First-principles data

With DFT-HSE06, we obtain for VMg₂O₄ (No. 12) a calculated band gap of 3.19 eV.

With HSE06+BSE, we obtain for beta-NaFeO2-type MgSiN₂ (+1.6% biaxial strain parallel to (001)) a refractive index at 589 nm with excitons of 2.157.

Calculations on PdCl₄ (No. 109) with HSE03 (remark: doubtful) yield a calculated band gap of 0.77 eV.

Calculations on Nb₄TaTiN₆ (No. 187) with DFT (LDA) yield a volume of 10.3 Å³ per atom.

With r2SCAN+D3(BJ), we obtain for SiSe₂O₆ (No. 14) a static permittivity of 7.1.

With HSEsol, we obtain for ordered HgS₀.₆Te₀.₄ (No. 44) a calculated band gap of 0.00 eV.

With PBEsol+D4, we obtain for H3SBr (R3m) (+1.5% uniaxial strain along [1-100]) a calculated smallest direct gap of 4.379 eV.

Calculations on Ir2Te (P63/mmc) with DFT-r2SCAN yield a density of 15.23 g/cm³, a mean distance to the nearest neighbour of 2.667 Å, a lattice constant a of 4.035 Å, a lattice constant c of 7.922 Å and a mean distance from the Ir site to its 7 nearest neighbours of 2.674 Å.

With HSE06+D3(BJ), we obtain for Ga₃InSb₄Se₄ (No. 8) an energy of formation of -0.37 eV per atom.

With DFT-PBEsol, we obtain for MoWNbTa (No. 139) (-0.5% biaxial strain parallel to (001)) a density of states within about 0.2 eV of the Fermi level of 0.601 states/eV per atom, an energy relative to the unstrained cell of 1.208 meV/atom and a mean in-plane stress, positive in tension of -2.257 GPa.

With DFT-HSE06, we obtain for SnRb₂Cl₆ (No. 164) a calculated band gap of 3.91 eV. In the lab, SnRb2Cl6 (Fm-3m) shows an optical gap of 4.42 eV (powder, diffuse reflectance).

With DFT-HSE06, we obtain for WTa₃ (No. 63) a density of states within about 0.2 eV of the Fermi level of 0.757 states/eV per atom.

Calculations on MgLaPt2P2 (P-3m1) with N12 yield an elastic constant C33 of 79.54 GPa, an elastic constant C44 of 33.80 GPa, a Poisson's ratio (Hill average) of 0.362, a longitudinal speed of sound in a polycrystal of 3.917 km/s, a transverse speed of sound in a polycrystal of 1.823 km/s and an elastic Debye temperature of 234.4 K.

Calculations on ZrNi2B2 (I4/mmm) with rVV10 yield a calculated band gap of 0.00 eV.

With rVV10, we obtain for ordered AuBr₀.₅I₀.₅ (No. 113) a mean electron mass of 0.53 electron masses.

Calculations on Al₂Mo₃Ta₃C₄ (No. 156) with DFT-r2SCAN yield a density of states within about 0.4 eV of the Fermi level of 0.566 states/eV per atom.

With DFT-r2SCAN, we obtain for Li₂Ag₃NaSb₂ (No. 156) a calculated band gap of 0.00 eV.

With DFT-r2SCAN, we obtain for HfTlLiF₆ (No. 149) a lowest optical phonon at the zone centre (negative if imaginary) of 46.04 cm⁻¹.

Calculations on PF₃ (No. 40) (under an applied pressure of 2 GPa) with HSE06+D3(BJ) yield a calculated band gap of 7.27 eV.

With DFT-r2SCAN, we obtain for ScKFr₂I₆ (No. 225) (remark: doubtful) a mean electron mass of 1.93 electron masses.

With DFT-HSE06, we obtain for InPtAu₂ (No. 139) a density of states within about 0.2 eV of the Fermi level of 0.305 states/eV per atom and a mean Fermi velocity of 11.67 10⁵ m/s.

Calculations on In5Ga2P5As2 (R3m) (at 2 GPa) with DFT-HSE06 yield a calculated band gap of 1.03 eV.

Calculations on CuCdOS (No. 129) with HSE03 (remark: doubtful: it relaxed to a cell whose proportions differ from the given one's by over 8%) yield a calculated band gap of 0.00 eV.

With HSE12, we obtain for SrAuCuGe2 (I-4m2) (+0.75% biaxial strain in the (001) plane) a density of states within about 0.2 eV of the Fermi level of 0.261 states/eV per atom, an energy relative to the unstrained cell of 0.837 meV/atom and a mean in-plane stress, positive in tension of 0.914 GPa.